DFT results

PET-OMat-S (machine-learned potential) run on Sn2CSi5 [No. 35], 3 GPa finished: volume = 20.0 Å³ per atom
GGA-PBEsol run on FeCo2Pt [No. 10] finished: shortest distance from Co to its first shell of neighbours = 2.564 Å, longest distance from Co to its first shell of neighbours = 2.611 Å
PBE+D4 run on Au4N3Cl3 [No. 5] finished: energy of formation = 0.74 eV per atom
PBE+U run on Mn2CoMoO6 [No. 146] finished: net moment = 1.30 μB per atom
GGA-PBE run on CsMgCl3 [No. 166] finished: mean electron mass = 0.42 electron masses
GGA-PBE run on WTeO6 [No. 99] finished: lowest optical phonon at the zone centre (negative if imaginary) = -148.7 cm⁻¹
LDA run on NaGaSe2 [No. 140] finished: energy of formation = -0.83 eV per atom
LAK run on NbP [I41md], at 7.5 GPa finished: lowest optical phonon at the zone centre (negative if imaginary) = 188.2 cm⁻¹
PET-MAD-S 1.6 (machine-learned potential) run on HfNbCN [No. 123] finished: elastic constant C44 = 103.2 GPa, Poisson's ratio (Hill average) = 0.252, longitudinal speed of sound in a polycrystal = 6.449 km/s, transverse speed of sound in a polycrystal = 3.716 km/s, elastic Debye temperature = 544.5 K
MACE-MPA-0 (machine-learned potential) run on rock-salt AgCl [Fm-3m], +1.5% biaxial strain in the (110) plane finished: volume = 22.4 Å³ per atom [experimental value: unstrained AgCl (Fm-3m): volume 21.33 Å³/atom (diffraction)]
PW91 run on cubic perovskite YAlO3 [No. 221] finished: mean electron mass = 0.46 electron masses
LDA run on Al4HfZrC5 [No. 160], 3 GPa finished: volume = 11.4 Å³ per atom